First-principles data

r2SCAN predicts that tetragonal Cu3MnS4(101) in I-42m (outermost layer S, subsurface Cu, S and Mn) has a work function of 5.92 eV.
r2SCAN predicts that tetragonal GdCu2Sn2(001) in P4/nmm (outermost layer Gd, subsurface Sn) has a work function of 3.05 eV.
r2SCAN gives the (110) surface of ScMgGa2 in P4/mmm (ending in half a plane of Ga over ScMg) a work function of 4.12 eV.
r2SCAN predicts that tetragonal Sc3Ru2Sn(001) in P4/mmm (outermost layer Sn, subsurface Sc) has a work function of 4.42 eV.
r2SCAN predicts that C15 NbBe2(100) (outermost layer 2 Be, subsurface Nb) has a work function of 4.33 eV.
r2SCAN predicts that the (10-10) surface of YMgAg in P-62m (ending in Mg over YMgAg) has a work function of 3.46 eV.
Measurements on PtTe2 (1T, P-3m1) find a work function of 4.65 eV (single crystal, (001) face, ultraviolet photoelectron spectroscopy). r2SCAN+rVV10 gives a (0001)-oriented surface of moncheite (PtTe2) (outermost layer Te, subsurface Pt) a work function of 4.50 eV.
r2SCAN gives the (001) surface of La2AuSn2 in C2/m (ending in La over Sn) a work function of 3.10 eV.